Simulation summary

Compound, Symmetry, System, Theory, Calculated lowest direct bandgap [eV], experiment
ordered Hf0.25Zr0.5Ti0.25O2, "Cmm2, #35", -, B3PW91, 4.603, -
ordered Rb0.5Na0.5MgSb, "P4mm, #99", -, DFT-r2SCAN, 1.435, -
AuSrBaAs, "F-43m, #216", at the lattice parameters of BaSrAuSb, M06-2X, 3.139, -
wurtzite beryllium telluride, "P63mc, #186", -, evGW0@r2SCAN, 4.056, BeTe (F-43m): smallest direct gap 4.1 eV (298 K)
GaNaGeO4, "I-4, #82", -, MS0, 4.034, -
2H-molybdenum(IV) telluride, "P63/mmc, #194", -1.5% [0001] uniaxial strain, DD-r2SCANH, 1.309, "MoTe2 (P63/mmc): smallest direct gap 1.06 eV (roughly, as the A exciton's energy, at an unstated temperature, by spectroscopic ellipsometry, on exfoliated multilayer flakes)"
InAlSSe, Pm, -, DFT (LDA), 0.976, -
A-lanthanum(III) oxide, -, -, DFT-HSE06, 5.363, "La2O3 (C-form, Ia-3): optical gap 5.6 eV (film, onset of strong absorption, UV absorption edge)"